Experiment gives Ca2PbO4 (Pbam) a volume of 13.73 Å³/atom (diffraction). Calculations on Ca2PbO4 (space group Pbam) with DFT (r2SCAN) yield a volume of 13.8 A^3/atom.
With r2SCAN+rVV10, we obtain for trigonal Y2ZrC2 (space group P-3m1) (remark: the magnetic order is undecided) a net spin moment of 0.08 μB/atom.
Calculations on orthorhombic VCoSi (space group Pnma) with DFT (r2SCAN) yield a bulk elastic modulus of 194 GPa.
With hybrid DFT (HSE06), we obtain for hexagonal Sr2SbAs3O12 (space group P63/mcm) a crystal density of 5.09 g/cm3 and a decomposition energy (negative if stable) of 10 meV per atom.
Calculations on the (10-11) surface of rhombohedral Cr(HF2)3 (space group R-3) with r2SCAN+U+rVV10 (remark: may be polar) yield a surface energy of 0.89 J m⁻².
Calculations on ZnGeN2 (space group I-42d) with DFT (r2SCAN) yield a shear modulus of elasticity of 103 GPa and a Young's modulus E of 261 GPa.
Calculations on trigonal CoSc2SbI2 (space group P3m1) with r2SCAN+rVV10 yield a crystal density of 5.36 g/cm3, a decomposition energy (negative if stable) of 32 meV per atom and a cohesive energy (E_coh) of 4.20 eV per atom.
With DFT (r2SCAN), we obtain for tetragonal MgPdAu2 (space group P4/mmm) a ΔH_f of -0.54 eV per atom.
Calculations on the (01-15) surface of Lu3HfN4 (space group R-3m) with DFT (r2SCAN) yield a workfunction of 2.45 eV.
Calculations on cubic PtGaSi (space group F-43m) with DFT (r2SCAN) yield a crystal density of 9.74 g/cm3, a decomposition energy (negative if stable) of 26 meV per atom, a cohesive energy (E_coh) of 4.94 eV per atom and a N(E_F) of 0.34 per eV per atom.
Calculations on the (10-12) surface of hexagonal Ac5Ge3 (space group P63/mcm) with r2SCAN+rVV10 yield a workfunction of 2.93 eV.
With r2SCAN+U, we obtain for CaCoSi2O6 pyroxene a ΔH_f of -2.89 eV per atom.
Calculations on LiMgPdSn-type MnFeCoSi with DFT (r2SCAN) yield a bulk elastic modulus of 238 GPa.
Calculations on monoclinic InAl(PO4)2 (space group C2/m) with DFT (r2SCAN) yield a volume of 10.8 A^3/atom.
With r2SCAN+rVV10, we obtain for rhombohedral Rb2Ca3Si4Te4O24 (space group R-3) a bulk elastic modulus of 74 GPa.
With hybrid DFT (HSE06), we obtain for monoclinic AgCO2 (space group P21/c) a calculated smallest direct band-gap energy E_g,dir of 4.02 eV and a calculated fundamental gap including spin–orbit effects of 3.94 eV.
Calculations on tetragonal CaLaZn(PO4)F4 (space group I-4) with DFT (r2SCAN) yield a volume of 12.7 A^3/atom.
Calculations on the (010) surface of orthorhombic Hf2TiO6 (space group Pbcn) with r2SCAN+U yield a surface energy of 1.34 J m⁻².
With r2SCAN+U, we obtain for RbVF4 (space group P-62m) a shear modulus of elasticity of 18 GPa and a Young's modulus E of 46 GPa.
With hybrid DFT (HSE06), we obtain for monoclinic CeY2Nb3O12 (space group C2/c) a calculated VBM–CBM gap of 2.73 eV.
Calculations on the (010) surface of monoclinic Rb5SiO4(OH) (space group C2/m) with DFT (r2SCAN) yield a surface energy of 0.35 J m⁻².
Calculations on the (11-20) surface of hexagonal LaMgPd (space group P-62m) with DFT (r2SCAN) yield a surface energy of 0.92 J m⁻².
Calculations on the (001) surface of chalcostibite CuSbS2 with r2SCAN+D4 yield a surface energy of 0.35 J m⁻².
Calculations on the (301) surface of tetragonal Cs3SbO (space group P-4m2) with r2SCAN+rVV10 (remark: may be polar) yield a surface energy of 0.33 J m⁻².
Calculations on triclinic Fe5Pd3 (space group P-1) with DFT (r2SCAN) yield a net spin moment of 1.97 μB/atom.
Calculations on Mg2Zn2(NH2)3F5 (space group P1) with hybrid DFT (HSE06) yield a calculated VBM–CBM gap of 5.32 eV.
Calculations on larnite (Ca2SiO4) (site: Ca1) with r2SCAN+U, at the ground state's structure yield an estimated energy separation from the Ce³⁺ 5d state to the conduction band minimum of 1.21 eV.
Calculations on orthorhombic Rb2CuZnAlTe4 (space group I222) with r2SCAN+rVV10 yield a volume of 31.2 A^3/atom.
Calculations on SrGa4 (space group I4/mmm) with DFT (r2SCAN) yield a ΔH_f of -0.48 eV per atom.
With PBEsol+U+V (U and V by linear response), we obtain for CsFeGe2O6 (space group I41/a) (element: Fe) a largest atomic magnetic moment from PBEsol+U+V of 3.70 μ_B.
Calculations on rhombohedral Mg3MoO6 (space group R3) with a switching path (energies and Berry phases in r2SCAN) yield an intrinsic coercive field of 53.6 MV/cm.
Calculations on trigonal Mg3Be12Sc2N12 (space group P-31m) with DFT (r2SCAN) yield a bulk elastic modulus of 202 GPa.